Compound; Symmetry; System; Method; Calculated band gap [eV]; expt.
Si₂N₂O; No. 36; -; HSEsol; 6.5; -
BaNaAgSnSe4; C2; at 2 GPa; HSE06@PBE; 1.6; -
half-Heusler NiTiSi; -; uniaxially strained by +1.6% along [111]; HSEsol; 0.9; -
Al₃GaP₂As₂; No. 6; -; HSE06@PBE; 2.0; -
willemite-II Si3N4; I-43d; +3% biaxial strain in the (001) plane; PBE; 3.8; unstrained Si3N4 (amorphous): band gap = 5.0 eV (298 K)
Bi₅Hf₃La; No. 189; 3 GPa; RPBE; 0.0; -
MgCsCl₃; No. 194; -; HSE06; 6.8; band gap = 8.5 eV
LiMgIn2; F-43m; -; PBE+D3+SOC; 0.0; -